DFT results

According to HSE06 hybrid DFT, orthorhombic Ag2Cu (Fmmm) has a DOS within ~0.2 eV of E_F of 0.240 states/eV per atom. At the DFT (PBEsol) level, LiHg2GaTe4 (I-42m) shows a bulk modulus K of 35 GPa. According to r2SCAN meta-GGA, Ge substituting for Sb (site 2 of 3) in InGa3AsSb3 (Pm) (1 in 12) has a unit-cell parameter a of 7.107 Å, a unit-cell edge length b of 4.256 Å, a cell parameter along the c axis of 7.493 Å, a ⟨d_NN⟩ (dopant site, 4-fold coordination) of 2.506 Å and a relative change in volume per atom of -1.625 %. At the r2SCAN meta-GGA level, a Zr_In center in thortveitite-type In2Si2O7 (1 of 8 replaced) shows a theoretical maximum bandgap in the neighbourhood of the Fermi energy of 3.585 eV and a theoretical occupied-unoccupied gap of 0.000 eV. According to r²SCAN+D3(BJ)-ATM, a (010) slab of orthorhombic V5Si (Cmmm) (film thickness 6.1 Å) has a theoretical energy gap of 0.0 eV. Measurements on Ba2In2O5 (Ima2) find an optical gap of 2.94 eV (at an unstated temperature, by diffuse reflectance spectroscopy, on a polycrystal). At the optPBE-vdW level, a Pb_In center (6-fold site) in orthorhombic Ba2In2O5 (Ima2) (1 of 8 replaced) shows a theoretical maximum bandgap in the neighbourhood of the Fermi energy of 0.672 eV and a theoretical occupied-unoccupied gap of 0.000 eV. At the DFT-LDA level, a (010) slab of orthorhombic Sc2Ni2Zn (Immm) (film thickness 10.2 Å) shows a DOS within ~0.2 eV of E_F of 0.872 states/eV per atom. At the r2SCAN meta-GGA level, a neutral Cl vacancy (site 1 of 2) in Rb4HCl2Br (P2/m) (32-atom cell) shows an average outward movement of the atoms coordinating the defect site of 0.000 Å and a maximum atomic displacement in the host lattice of 0.016 Å. At the HSE06 hybrid DFT level, a neutral V_Al center (site 2 of 5) in rhombohedral InGaAl5P7 (R3m) (42-atom supercell) (remark: doubtful) shows a theoretical maximum bandgap in the neighbourhood of the Fermi energy of 1.093 eV, a net spin magnetic moment per cell of 1 Bohr magnetons and a highest spin moment of any atom of 0.110 Bohr magnetons. According to DFT (PBEsol), the (100) surface of Mg2Pd2In3 (C2/m) (4.6 Å film) has an electron work function of 4.0 eV. At the HSE06 hybrid DFT level, a (110) slab of tetragonal ordered Ta0.625Nb0.375 (P4/mmm) (film thickness 11.6 Å) shows a theoretical energy gap of 0.0 eV. Experimentally, ZrIrGe (Pnma) has a Debye temperature of 374 K (polycrystal, calorimetric, T^3 term of low-temperature specific heat). At the DFT (PBEsol) level, orthorhombic ZrIrGe (Pnma) shows a θ_D from elastic constants of 374.2 K. According to HSE06 hybrid DFT, a (110) slab of NaFeGe2O6 pyroxene (film thickness 13.1 Å) (remark: not the ground state) has an electron affinity of 4.3 eV. At the r²SCAN+rVV10 level, trigonal In2GaTe3 (P-3m1) (remark: doubtful) shows a DOS within ~0.4 eV of E_F of 0.426 states/eV per atom. At the AM05 level, orthorhombic Li6TaBiO8 (Fmm2) shows an electron band mass of 1.01 mₑ. According to PBEsol+DMFT, an Ir_Co center (4-fold site) in hexagonal MgCo6AsP3 (P-6m2) (1 of 18 replaced) has a largest long-lived d-shell local moment in the paramagnetic state of 0.209 Bohr magnetons and a max. d-shell μ_inst of 1.386 Bohr magnetons.